1. FeOCl in Pmmn: GGA-PBEsol ΔE_f -1.05 eV atom⁻¹; vs observed: formation enthalpy -411 kJ/mol (powder, 298.15 K, HCl solution calorimetry)
2. Al3Na5F14 in P4/mnc: optB86b-vdW ΔE_f -3.38 eV atom⁻¹; vs observed: formation enthalpy -7581.4 kJ/mol, or -3.5716 eV/atom (chiolite, single crystal, 298.15 K, solid-electrolyte emf)
3. TiN: AM05 stiffness matrix element C33 649 GPa, stiffness matrix element C44 172 GPa, stiffness matrix element C66 172 GPa; vs observed: C44 163 GPa (cubic)
4. Ba2V4Te3O18 in C2/c: r2SCAN+rVV10, corrected for spin-orbit coupling ΔE_f -2.29 eV atom⁻¹
5. Th3Si2 in P4/mbm: BEEF-vdW magnetic moment 0.00 μB per atom
6. anti-CdCl2-type Y2C: MS2 lattice constant a 3.609 Å, lattice parameter c 18.262 Å; vs observed: a = 3.625, c = 17.964 Å (diffraction)
7. orthorhombic Ca2Ge: r2SCAN+rVV10 calculated minimum direct energy gap 0.56 eV
8. LuPrSe3 in Cmcm: vdW-DF2 ΔE_f -1.92 eV atom⁻¹
9. wurtzite MgTe in P63mc: revTPSS lattice constant a 4.602 Å, lattice parameter c 7.440 Å; vs observed: a = 4.54, c = 7.39 Å (wurtzite, 298 K)
10. alpha-GeSe in Pnma: RPBE (remark: it relaxed far from the starting structure) ΔE_f -0.20 eV atom⁻¹; vs observed: formation enthalpy -50.3 kJ/mol (298.15 K, fluorine combustion calorimetry)
11. tetragonal GaAgS2: revPBE (remark: the highest of several in any direction) LO(Γ) frequency 357 cm⁻¹
12. Tl3AsSe3 in R3m: GGA-PBEsol compression modulus 24 GPa